DFT results

Q: What does DFT-PBEsol give for V2B3 (Cmcm) (+3% uniaxial strain along [100], other dimensions held) (remark: without LO-TO splitting)?
A: The highest zone-center phonon frequency is 935 cm-1.

Q: What does DFT-PBEsol give for Ga2AlP2As (Imm2) (+3% biaxial strain in the (010) plane, other dimensions held)?
A: The energy relative to the unstrained cell is 21.09 meV/atom and the mean in-plane stress, positive in tension is 5.150 GPa.

Q: What does DFT-PBEsol give for In4AlAsBi4 (R3m)?
A: The formation energy is 0.05 eV/atom.

Q: What does r²SCAN+D4 give for CsK4Cl5 (Immm)?
A: The calculated band gap is 5.58 eV.

Q: What does DFT-PBEsol give for TiTaNb (I4mm) (remark: without LO-TO splitting)?
A: The highest zone-center phonon frequency is 202 cm-1.

Q: What does DFT-PBEsol give for chalcopyrite cadmium tin diarsenide (I-42d) (+1.6% biaxial strain in the (110) plane)?
A: The calculated band gap is 0.00 eV.
In the lab, unstrained CdSnAs2 (I-42d) shows a band gap of 0.26 eV.

Q: What does DFT (r2SCAN) give for Pb3SSe2 (P-3m1)?
A: The lattice constant a is 4.320 Å, the lattice constant c is 10.58 Å, the density is 7.882 g/cm³ and the mean distance to the nearest neighbour is 3.042 Å.

Task: estimate the PET-OMat-S (machine-learned potential) result for ordered HgS0.5Se0.5 (P3m1).
Answer: lowest optical phonon at the zone centre (negative if imaginary) 23.92 cm⁻¹